Simulation summary

We ran r2SCAN+U on NaBiV2O6 (I4mm) and found that its theoretical band gap is 1.68 eV.
We ran r2SCAN on titanite-type CaGe$_{2}$O$_{5}$ (C2/c) and found that its electronic permittivity by r2SCAN is 3.54.
When LaNi2Al3 (Cmcm) is calculated with r2SCAN, the formation energy is -0.65 eV/atom.
We ran r2SCAN+U+rVV10 on KVCl3 (P63/mmc) and found that its formation energy is -1.89 eV/atom. Experiment gives KVCl3 (phase not stated) a formation enthalpy of -235.1 kcal/mol.
When Fe$_{7}$As (Im$\bar{3}$m) (transition: Curie) is calculated with PBE force theorem, the Curie-Weiss temperature by the force theorem is 1817 K, the magnon bandwidth by the force theorem is 774 meV and the spin-wave stiffness by the force theorem is 248 meV Å².
We ran r2SCAN on NbCoO$_{4}$ (I4$_{1}$md) and found that its density is 5.85 g/cm³, its energy above competing phases is 68 meV/atom and its cohesive energy is 5.92 eV/atom.
We ran r2SCAN on RhRb$_{3}$O$_{4}$ (I4/mmm) and found that its formation energy is -1.19 eV/atom.
When AlPtCoMn (F$\bar{4}$3m) is calculated with r2SCAN, the formation energy is -0.71 eV/atom.
When Fe$_{2}$LiOF$_{5}$ (C2) is calculated with PBE+U, the largest atomic moment is 3.77 μB, the magnetisation is 0.00 T and the lead of parallel spins over the best other order is -224 meV per magnetic atom.
When ThPt$_{2}$O$_{6}$ (P2$_{1}$/m) is calculated with r2SCAN+rVV10, the density is 10.44 g/cm³, the energy above competing phases is 134 meV/atom and the cohesive energy is 5.70 eV/atom.
When VPbF$_{6}$ (Fm$\bar{3}$m) is calculated with r2SCAN+U (remark: the magnetic order is undecided), the magnetic moment is 0.12 μB/atom.
When moncheite (platinum ditelluride) is calculated with r2SCAN+rVV10, the theoretical excess of a free layer's least direct gap over its band gap is 0.55 eV, the depth of a free layer's highest filled level below the vacuum's is 4.91 eV, the step in the vacuum level across a free layer is 0.00 eV, the theoretical excess of a free layer's band gap over the crystal's is 0.78 eV and the net moment of a free layer is 0 μB per nm².
When α-tin monoselenide is calculated with r2SCAN+rVV10, the formation energy is -0.48 eV/atom. In experiments on it, the formation enthalpy is -89.96 kJ/mol.
We ran r2SCAN on MnCoCuSn (F-43m) and found that its formation energy is 0.00 eV/atom.
We ran r2SCAN on Mn$_{2}$BaGeAs (I4mm) and found that its volume is 22.8 Å³/atom.
When PdTeSe (P3m1) is calculated with r2SCAN+rVV10, the formation energy is -0.34 eV/atom.